Simulation summary

| formula | symmetry | case | theory | result | experiment |
|---|---|---|---|---|---|
| CuP₄S₃I | No. 2 | - | r²SCAN+rVV10 with independent particles and HSE06's gap, at long wavelengths | long-wave birefringence by independent particles 0.203; long-wave refractive index by independent particles 2.47 | - |
| bismuth rhenium oxide Bi₄Re₂O₁₃ | No. 7 | - | DFT (r2SCAN) | electronic permittivity 4.16 | - |
| 2H-WTe2 | P63/mmc | - | r²SCAN+rVV10 | net moment 0.0 μB per atom | - |
| FrAlSiO4 | F-43m | temperature: 300 | self-consistent phonons (a learned potential corrected by r²SCAN, on DFT's structure as the potential relaxed it when warm) | lowest static frequency in the superlattice at 300 K by SCPH in a potential corrected to r2SCAN 53 cm⁻¹; static frequency of the softest mode that doubles the cell at 300 K by SCPH in a potential corrected to r2SCAN 58 cm⁻¹; static frequency of the lowest optical mode at Γ at 300 K by SCPH in a potential corrected to r2SCAN 112 cm⁻¹; static frequency of the lowest optical mode at Γ, if it's polar, at 300 K by SCPH in a potential corrected to r2SCAN 112 cm⁻¹; anharmonicity σ at 300 K by SCPH in a potential corrected to r2SCAN 0.18; volume at 300 K by SCPH in a potential corrected to r2SCAN 17.05 Å³ per atom | - |
| NbSe₂S₂ | No. 2 | - | r²SCAN+rVV10 | mean mass of the heavier carrier 1.04 mₑ | - |
| Y2NiGa3 | P3m1 | - | DFT (r2SCAN) | energy of formation -0.7 eV per atom | - |
| Zn₈Ga intermetallic | No. 162 | - | DFT (r2SCAN) | density 7.29 g/cm³; energy above competing phases 44 meV/atom; cohesive energy 1.58 eV/atom; states at Fermi level 0.27 per eV per atom | - |
| AgPO3 | P212121 | gap: HSE06, wavelength: 1550, thickness: 500 | r²SCAN+rVV10 with independent particles and HSE06's gap, at long wavelengths | long-wave refractive index by independent particles 1.76; long-wave birefringence by independent particles 0.018 | - |
| spinel ZnSc₂S₄ | - | - | evGW0 from PBE | least direct gap by evGW0 2.17 eV | band gap = 2.07 eV (powder, diffuse reflectance) |
| yttrium osmium aluminum silicide Y₂Os₃Al₇Si₂ | No. 63 | - | a learned potential, quasi-harmonic to first order, on a structure that the potential relaxed and DFT didn't | mean linear thermal expansion at 300 K by a learned potential 8.3 10⁻⁶/K; mean linear thermal expansion from 300 to 1000 K by a learned potential 9.0 10⁻⁶/K; mean Grüneisen parameter at 300 K by a learned potential 1.53; thermal pressure coefficient at 300 K by a learned potential 3.44 MPa/K; thermal expansion along a at 300 K by a learned potential 8.7 10⁻⁶/K; thermal expansion along b at 300 K by a learned potential 9.7 10⁻⁶/K | - |
| cesium barium germanide CsBa₃Ge₄ | No. 25 | - | DFT (r2SCAN) | volume 35 Å³ per atom | - |
| erniggliite (Tl₂SnAs₂S₆) | - | - | rev-vdW-DF2 | net moment 0.0 μB per atom | - |
| CsTlO2 | R-3m | - | hybrid DFT (HSE06) | calculated band gap 2.1 eV | - |
| CaRu2As2 | I4/mmm | - | phonons alone in r²SCAN, at 300 K | mean free path of electrons at 300 K in r2SCAN 9.7 nm | - |
| Y4NiCu3Si4 | Pmm2 | - | DFT (r2SCAN) | density 5.34 g/cm³; energy above competing phases 22 meV/atom; cohesive energy 5.03 eV/atom; states at Fermi level 0.57 per eV per atom | - |
| NdPtAsO | No. 129 | - | r²SCAN+rVV10 | energy of formation -2.0 eV per atom | - |
| MoB₂C | No. 166 | - | DFT (r2SCAN) | energy of formation 0.4 eV per atom | - |
| PbGeO3 | Pm-3m | - | DFT (r2SCAN) | bulk modulus 193 GPa | bulk modulus = 196 GPa (powder, Birch-Murnaghan fit to diamond-anvil-cell P-V data) |
| BaRuRhB2 | I-4m2 | - | phonons alone in PBEsol, at 300 K | mean free path of electrons at 300 K 3.7 nm | - |
| Sn4Se3I2 | P-3m1 | - | r²SCAN+rVV10 | energy of formation -0.5 eV per atom | - |
| calcium indium nitride Ca₂InN | No. 63 | wavelength: 633, thickness: 10 | DFT-PBEsol | chroma C* 2; share of sunlight that a flat surface absorbs 50 %; share of daylight that a film 10 nm thick passes 34 %; width of the hyperbolic range of photon energy 1.13 eV | - |
| barium lead chloride Ba₇PbCl₁₆ | No. 225 | - | DFT-PBEsol | energy of formation -2.5 eV per atom | - |
| NaCl | F-43m | - | DFT (r2SCAN) | volume 29 Å³ per atom | NaCl (Fm-3m): volume = 22.42 Å³/atom (295 K, diffraction) |
| Nb₂BP₂O₁₀(PO₄) | No. 1 | - | DFT (r2SCAN) | electronic permittivity 2.90; lowest optical vibration at Γ 58 cm⁻¹; highest vibration at Γ, with the longitudinal shift 1248 cm⁻¹ | - |
| NaC₄N₃ | No. 167 | - | DFT (r2SCAN) | net moment 0.0 μB per atom | - |
| calcium rhodium hydride Ca₂RhH₅ | No. 107 | - | G₀W₀@r²SCAN (with r²SCAN's spin-orbit coupling added) | calculated least direct gap by G0W0 with spin-orbit coupling 1.61 eV; calculated excess of the least direct gap over the band gap by G0W0 with spin-orbit coupling 0.00 eV | - |
| TlGa(BO₃)₂ | No. 149 | - | DFT (r2SCAN) | density 6.43 g/cm³; cohesive energy 5.39 eV/atom | - |
| CaBe₂(BO₃)₂ | No. 2 | - | DFT (r2SCAN) | electronic permittivity 2.78; lowest optical vibration at Γ 146 cm⁻¹; highest vibration at Γ, with the longitudinal shift 1492 cm⁻¹ | - |
| NaHSe | No. 11 | - | DFT (r2SCAN) | volume 19 Å³ per atom | - |
| KNb₄O₅F | No. 123 | - | DFT (r2SCAN) | volume 13 Å³ per atom | volume = 13.15 Å³/atom (diffraction) |
| K2ScInTe4 | P2/m | - | DFT (r2SCAN) | calculated band gap 0.3 eV | - |
| Cd₄Al₆O₁₂Se | No. 217 | - | DFT (r2SCAN) | density 4.16 g/cm³; energy above competing phases -11 meV/atom; cohesive energy 5.28 eV/atom | - |